Compound	Space group	Case	Theory	Remark	net spin moment [μ_B/atom]	experiment
MnGe2 (manganese germanide)	P4/mmm, tetragonal	spins alternating (001) planes	DFT-PBEsol	-	0.00	-
Mn-Ni compound MnNi10	C2/m, monoclinic	+3.6% uniaxial strain along [010]	vdW-DF2	-	0.78	-
Ag6NiO4 (silver nickel oxide)	P6_3mc, hexagonal	-	PBE+U	-	0.00	-
KNaMnH6 (potassium sodium manganese hydride)	P4/nmm, tetragonal	-	HSE06+SOC	-	0.33	-
BaSrFe2O6 (barium strontium iron oxide)	P4/mmm, tetragonal	+6.75% shear strain between [001] and [100]	hybrid DFT (HSE06)	-	0.80	-
Mn5Ga2Ge (manganese gallium germanide)	I-4m2, tetragonal	+1% biaxial strain in the (001) plane	DFT-PBEsol	not the ground state	0.00	-
UAsTe	I4/mmm, tetragonal	-	hybrid DFT (HSE06)	-	0.83	saturation moment per atom 0.43 μB (magnetization)
AgFe2SbTe4	Aem2, orthorhombic	-	DFT-PBEsol	-	0.04	-
Ca2RhAlO6 (calcium rhodium aluminum oxide)	C2/m, monoclinic	-	DFT (r2SCAN)	-	0.20	-
Co-Ni-Al compound CoNi2Al	P4/mmm, tetragonal	on the lattice of CoNi2Ga	r2SCAN+rVV10	-	0.53	-
Mn2PtPdNi2	P4/mmm	-	DFT (r2SCAN)	-	1.68	-
Ta-Nb-W-Co compound Ta3NbW2Co2	Pmm2, orthorhombic	on the lattice of Ta3NbW2Ru2	DFT-PBEsol	-	0.25	-
BeMnS2 (beryllium manganese sulfide)	I-42d, tetragonal	-	DSH	-	0.00	-
Zr-Ru-Co compound ZrRuCo4	F-43m, cubic	-	BEEF-vdW	-	1.08	-
Co-Ni-Cu-Sn compound Co2NiCu3Sn2	Pm, monoclinic	-	SOGGA11	-	0.19	-
SrYFe2O5	P4/mmm	-	WC	-	0.80	-